Calculated properties

DFT (r2SCAN) gives CuMnS2 (P-4m2) a mean atomic volume of 19 Å³ per atom.

DFT (r2SCAN) gives Co4InMg (F-43m) a mean atomic volume of 14 Å³ per atom.

DFT (r2SCAN) predicts that Cu5Pd5Sr2 (Pmmm) has a mean atomic volume of 17 Å³ per atom.

r2SCAN+rVV10 gives AgB2O6P (C2/c) a mean atomic volume of 11 Å³ per atom.

r2SCAN+U+rVV10 predicts that Br4FrKMn (P2_1/m) has a mean atomic volume of 36 Å³ per atom.

DFT (r2SCAN) predicts that CuFeZn2 (P4/mmm) has a mean atomic volume of 13 Å³ per atom.

Measurements on YZn3 (Pnma) find a volume of 18.62 Å³/atom (diffraction). DFT (r2SCAN) gives YZn3 (Cmcm) a mean atomic volume of 18 Å³ per atom.

DFT (r2SCAN) predicts that F5RbSe (Pnma) has a mean atomic volume of 17 Å³ per atom.

Experiment gives HgO2 (Pbca) a volume of 14.62 Å³/atom (diffraction). r2SCAN+rVV10 predicts that beta-mercury peroxide has a mean atomic volume of 15 Å³ per atom.

DFT (r2SCAN) predicts that Ag3Mg6Zn (P2_1/m) has a mean atomic volume of 19 Å³ per atom.

r2SCAN+rVV10 gives C14H9IN4O2 (P2_1) a mean atomic volume of 11 Å³ per atom.

DFT (r2SCAN) gives Y4Pd15Sb (P4/mmm) a mean atomic volume of 17 Å³ per atom.

DFT (r2SCAN) gives La2PdPt3As4 (P-4m2) a mean atomic volume of 20 Å³ per atom.

Experimentally, C11H5F4NO (P-1) has a volume of 10.76 Å³/atom (295 K, diffraction). r2SCAN+rVV10 predicts that C11H5F4NO (P-1) has a mean atomic volume of 10 Å³ per atom.

DFT (r2SCAN) gives Ag13Al2 (P-1) a mean atomic volume of 17 Å³ per atom.

r2SCAN+U gives CeCl6LiNa2 (P2_1/c) a mean atomic volume of 25 Å³ per atom.

When DyPdTl (P-62m) is measured, the volume is 21.39 Å³/atom (diffraction). DFT (r2SCAN) gives DyPdTl (P-62m) a mean atomic volume of 22 Å³ per atom.

r2SCAN+U predicts that Ba2CuF14MgMn2 (P-1) has a mean atomic volume of 13 Å³ per atom.

r2SCAN+rVV10 gives BeRbSbTe3 (P2_1/m) a mean atomic volume of 34 Å³ per atom.

r2SCAN+rVV10 gives HgBi2 (I4/mmm) a mean atomic volume of 31 Å³ per atom.

r2SCAN+rVV10 gives CoGa2Se4 (P-3m1) a mean atomic volume of 22 Å³ per atom.

r2SCAN+U gives CaCoF6K2 (P2/m) a mean atomic volume of 15 Å³ per atom.

DFT (r2SCAN) gives Au7In2Sb2Zn (I4/mmm) a mean atomic volume of 22 Å³ per atom.

DFT (r2SCAN) gives Ag3F8Ge (C222) a mean atomic volume of 17 Å³ per atom.